We ran r2SCAN+D3(BJ)-ATM on a (001)-oriented surface of CaZnO2 (Pnma) (d_slab = 5.3 Å) and found that its calculated minimum direct band gap is 2.967 eV.

We ran mBEEF on the (100) surface of In2Ga2S3Se3 (C2) (19.0 Å film) and found that its calculated minimum direct band gap is 0.700 eV.

We ran HSE06+D3(BJ) on an isolated sheet of ordered MoS0.6Se1.4 (Cm) (thickness of 2 layers) and found that its calculated minimum direct band gap is 1.900 eV and its harmonic mean of the directional hole effective masses is 1.135 m_0.

When the (010) surface of InGa4P4As (Cm) (5.9 Å film) is calculated with HISS+SOC, the calculated minimum direct band gap is 1.657 eV.

When the (100) surface of B3N2P (I-4m2) (8.3 Å film) is calculated with rev-vdW-DF2, the calculated minimum direct band gap is 1.437 eV.

When NaSrBi (P-62m) is calculated with TASK, the calculated minimum direct band gap is 1.837 eV.

When NaAgIn2Te4 (I-42m) is calculated with r2SCAN, the calculated minimum direct band gap is 0.654 eV.

When CsK2Cl3 (Immm) is calculated with r2SCAN, the calculated minimum direct band gap is 5.572 eV.

When tin(IV) sulfide (SnS2) (R-3m) is calculated with TASK, the calculated minimum direct band gap is 2.582 eV. Experimentally, SnS2 (CdI2 type (C6), P-3m1) has a smallest direct gap of 2.88 eV (direct transition, optical absorption).

We ran HISS on a (100)-oriented surface of orthorhombic perovskite YGaO3 (d_slab = 5.5 Å) and found that its calculated minimum direct band gap is 4.973 eV.

We ran HSE06 on the (100) surface of Ga5PAs2Sb2 (I-4m2) (8.2 Å film) and found that its calculated minimum direct band gap is 1.172 eV.

When Tl4InBr5 (I4/m) is calculated with GW (G₀W₀@r2SCAN), the calculated minimum direct band gap is 3.166 eV.

When an isolated sheet of bismuth(III) telluride (Bi2Te3) (Pnma) (thickness of 2 layers) is calculated with LDA, the calculated minimum direct band gap is 0.876 eV. Experimentally, bulk Bi2Te3 (R-3m) has a smallest direct gap of 0.18 eV.

When the (010) surface of SrSbO2Cl (P21/m) (4.2 Å film) is calculated with HSE06, the calculated minimum direct band gap is 3.931 eV.

When a (100)-oriented surface of ordered CdS0.2Se0.8 (I-4m2) (d_slab = 6.4 Å) is calculated with HISS, the calculated minimum direct band gap is 2.708 eV.

When a (001)-oriented surface of Bi2SSe2 (Pnma) (d_slab = 17.3 Å) is calculated with HSE06, the calculated minimum direct band gap is 1.782 eV.

We ran PBEsol on a (100)-oriented surface of Ag2HgGeTe4 (I-42m) (d_slab = 15.8 Å) and found that its calculated minimum direct band gap is 0.552 eV.

We ran PBEsol on a (10-10)-oriented surface of Pb3Sn3S2Se4 (P-3m1) (d_slab = 10.9 Å) and found that its calculated minimum direct band gap is 0.427 eV.

When a (010)-oriented surface of orthorhombic silver thiogallate (d_slab = 11.9 Å) is calculated with HISS, the calculated minimum direct band gap is 3.223 eV. When AgGaS2 (Pna21) is measured, the band gap is 2.7 eV (nanostructure, 295 K, optical absorption).

We ran PBEsol on a (001)-oriented surface of Ba2Se3 (P-1) (d_slab = 13.0 Å) and found that its calculated minimum direct band gap is 1.704 eV.

We ran N12 on a (11-20)-oriented surface of CaHgI2 (R-3m) (d_slab = 6.6 Å) and found that its calculated minimum direct band gap is 3.309 eV.

We ran r2SCAN+D3(BJ) on an isolated sheet of BiSb5SeTe8 (Cm) (thickness of 2 layers) and found that its calculated minimum direct band gap is 0.628 eV.

We ran PBEsol on the (11-20) surface of Cd3HgS2Se2 (R3m) (4.2 Å film) and found that its calculated minimum direct band gap is 1.728 eV.

We ran HISS on rubidium tin trichloride (RbSnCl3) (P2_1/m) and found that its calculated minimum direct band gap is 4.131 eV.

When the (11-20) surface of BeZn4S3Te2 (R3m) (7.9 Å film) is calculated with HSE12s, the calculated minimum direct band gap is 2.855 eV.

When a (11-20)-oriented surface of Sn2Si7C (R3m) (d_slab = 3.8 Å) is calculated with HSE06, the calculated minimum direct band gap is 0.220 eV.

We ran HISS on a (100)-oriented surface of anti-Ruddlesden-Popper Na4OI2 (d_slab = 9.3 Å) and found that its calculated minimum direct band gap is 3.948 eV.

We ran mBEEF on FrCdI3 (C2/m) and found that its calculated minimum direct band gap is 3.559 eV.

When a (110)-oriented surface of Li2CaBr4 (C2/m) (d_slab = 8.1 Å) is calculated with PBEsol+D3(BJ), the calculated minimum direct band gap is 4.390 eV.

We ran r2SCAN+D3(BJ) on the (010) surface of KCaBrI2 (P21/m) (9.2 Å film) and found that its calculated minimum direct band gap is 4.529 eV.

When ordered Mg0.5Hg0.5Te (Pmn2_1) is calculated with HISS+SOC, the calculated minimum direct band gap is 1.390 eV.

When the (10-10) surface of BaZrO3 (R-3c) (3.4 Å film) is calculated with HSEsol, the calculated minimum direct band gap is 4.996 eV. Experiment gives bulk BaZrO3 (cubic perovskite, Pm-3m) a smallest direct gap of 4.86 eV (UV-visible transmittance).